Calculations on nickel monosilicide (NiSi) [Pmmn, No. 59] (ε_biax = +2.4% in the (100) plane) with DFT-LDA yield an electronic density of states near the Fermi level (within about 0.2 eV) of 0.262 states/eV per atom, an average electron speed at the Fermi level of 5.652 10⁵ m/s, a strain energy per atom of 7.661 meV atom⁻¹ and an average of the two in-plane principal stresses (tension taken as positive) of 4.981 GPa.
Calculations on cuprous oxide (Cu₂O) [Pn3̄m, No. 224] with DFT (PBE) yield a mean atomic volume of 13.5 Å3/atom. Experimentally, it has a volume of 12.97 Å³/atom (diffraction).
With PBE+D3, we obtain for wurtzite lithium iodide (ε_biax = -0.75% in the (0001) plane) a calculated VBM–CBM gap of 4.52 eV. Measurements on LiI (P63mc) find an optical gap of 6.12 eV (film, exciton spectrum).
With DFT-LDA, we obtain for Ca2BiTaO6 [P4/mmm] a crystal density of 6.540 g/cm3, an average nearest-neighbor distance of 2.199 Å, a cell parameter a of 4.160 Å, a c of 8.305 Å and a mean distance between the calcium site and the 12 closest atoms of 2.941 Å.